{"compound": "diamond-cubic Ge", "space_group": "Fd-3m", "measured": "volume 22.63 Å³/atom (diffraction)", "method": "r²SCAN+rVV10", "average volume per atom [Å3/atom]": 22.6}
{"compound": "Lu2Hf2O7", "space_group": "C2/m", "method": "r2SCAN", "average volume per atom [Å3/atom]": 15.6}
{"compound": "Ni2Cu3Al3", "space_group": "Pn-3m", "method": "r2SCAN", "average volume per atom [Å3/atom]": 12.0}
{"compound": "Li6Mg5Ni14Cu4Bi16", "space_group": "R-3m", "method": "r²SCAN+rVV10", "average volume per atom [Å3/atom]": 19.3}
{"compound": "In3O2(OH)4F", "space_group": "P21", "method": "HSE06+D3", "average volume per atom [Å3/atom]": 10.8}
{"compound": "Al5Ta24Se49", "space_group": "Pm", "method": "r²SCAN+D4", "average volume per atom [Å3/atom]": 24.0}
{"compound": "HfZrCN", "space_group": "P4/mmm", "method": "r2SCAN", "average volume per atom [Å3/atom]": 12.3}
{"compound": "PaCo4Sn", "space_group": "R3m", "method": "r2SCAN", "average volume per atom [Å3/atom]": 14.9}
{"compound": "Mg2AlB5", "space_group": "R-3m", "method": "r2SCAN", "average volume per atom [Å3/atom]": 9.7}
{"compound": "Al2PI2Br", "space_group": "I-42d", "method": "r2SCAN", "average volume per atom [Å3/atom]": 31.5}
{"compound": "MgVO3", "space_group": "P-1", "system": "nonmagnetic calculation", "measured": "MgVO3 (Cmmm): volume 13.88 Å³/atom (diffraction)", "method": "r2SCAN", "average volume per atom [Å3/atom]": 9.8}
{"compound": "Lu4Hf6Ga2N5", "space_group": "C2/m", "method": "PBEsol", "average volume per atom [Å3/atom]": 15.7}
{"compound": "NbCoSi", "space_group": "P-62m", "method": "r2SCAN", "average volume per atom [Å3/atom]": 13.4}
{"compound": "TlVO3", "space_group": "Pc", "method": "r2SCAN", "average volume per atom [Å3/atom]": 17.5}
{"compound": "B15PN16", "space_group": "R3m", "method": "HSE06+D3", "average volume per atom [Å3/atom]": 9.5}
{"compound": "Ag4SiO5", "space_group": "I-4", "method": "r2SCAN", "average volume per atom [Å3/atom]": 13.9}
{"compound": "MgF2", "space_group": "Pa-3", "measured": "MgF2 (P42/mnm): volume 10.73 Å³/atom (diffraction)", "method": "r2SCAN", "average volume per atom [Å3/atom]": 10.0}
{"compound": "Dy6Ni16Si7", "space_group": "Fm-3m", "method": "r2SCAN", "average volume per atom [Å3/atom]": 14.3}
{"compound": "CsW6N9", "space_group": "P-62m", "method": "r2SCAN", "average volume per atom [Å3/atom]": 14.1}
{"compound": "AuInSn", "space_group": "F-43m", "method": "r2SCAN", "average volume per atom [Å3/atom]": 24.4}
{"compound": "Cd4Te3S", "space_group": "I-42m", "method": "r²SCAN+rVV10", "average volume per atom [Å3/atom]": 31.9}
{"compound": "BaAu2Sn2", "space_group": "P4/nmm", "measured": "volume 25.76 Å³/atom (273 K, diffraction)", "method": "r2SCAN", "average volume per atom [Å3/atom]": 26.4}
{"compound": "La16Ir15AsO48", "space_group": "P1", "method": "r²SCANh", "average volume per atom [Å3/atom]": 12.7}
{"compound": "SrAu2F8", "space_group": "P2/c", "method": "r²SCAN+rVV10", "average volume per atom [Å3/atom]": 15.1}